Computed values

Crystal & Space group & Case & Method & Remark & Result & measured \\
\hline
beta-mercury sulfide & - & -1% uniaxial strain along [001] & DFT (PBEsol) & without LO-TO splitting & highest phonon wavenumber at q = 0 (without LO–TO splitting) 178 1/cm & HgS (F-43m): highest zone-centre phonon 177 cm⁻¹ (film, optical spectra) \\
Ti8Pd & I4/mmm & - & HSE06 hybrid DFT & - & ΔH_f -0.03 eV per atom & - \\
Ga2Al3N5 & R3m & at 4 GPa & HSE06 hybrid DFT & - & calculated bandgap 4.31 eV & Al0.6Ga0.4N (alloy, wurtzite, P63mc): band gap 4.72 eV (film, 295 K, optical transmission) \\
CoLaP & I4₁md, tetragonal & - & DFT-LDA & - & volume 17.8 Å3/atom & - \\
Rb₄SSe & P4/mmm, tetragonal & -0.5% biaxial strain in the (001) plane & HSE06 hybrid DFT & - & calculated smallest direct gap 2.793 eV; energy relative to the unstrained structure -0.462 meV atom⁻¹; mean biaxial stress (tension positive) -0.176 GPa & - \\
HfZrSiGeO8 & I-4m2 & - & vdW-DF3-opt2 & - & hole conductivity effective mass (directional harmonic mean) 2.711 mₑ; G_VRH 94.63 GPa; Hill-averaged Young's modulus 247.2 GPa; elastic modulus C11 385.4 GPa; elastic modulus C12 74.71 GPa; elastic modulus C13 142.1 GPa & - \\
I₇PbScSn & Cm, monoclinic & - & DFT (PBEsol) & - & calculated bandgap 1.42 eV & - \\
HfS₃Se₃Zr₂ & P3m1, trigonal & - & r2SCAN+rVV10 & - & ΔH_f -1.72 eV per atom & - \\
Cs₅CuO₂Te & P4/mmm, tetragonal & at 1 GPa & r2SCAN+D3(BJ)-ATM & without LO-TO splitting & highest phonon wavenumber at q = 0 (without LO–TO splitting) 632 1/cm & - \\
Mg₂SeTe & P3m1, trigonal & - & revPBE0 & - & volume 30.3 Å3/atom & - \\
AuPSr₂ & R3m, rhombohedral & - & r2SCAN meta-GGA & - & ρ 5.253 g/cm^3; mean nearest-neighbor separation 3.086 Å; lattice parameter a 4.438 Å; length of lattice vector c 22.41 Å; average nearest-neighbor distance at the 6-coordinate Sr site 3.180 Å & - \\
CN₂Ta₆ & P312, trigonal & - & PET-OMAD-S (machine-learned potential) & - & G_VRH 133.7 GPa; Hill-averaged Young's modulus 343.1 GPa; elastic modulus C11 426.6 GPa; elastic modulus C12 169.0 GPa; elastic modulus C13 189.2 GPa; elastic modulus C33 426.9 GPa & - \\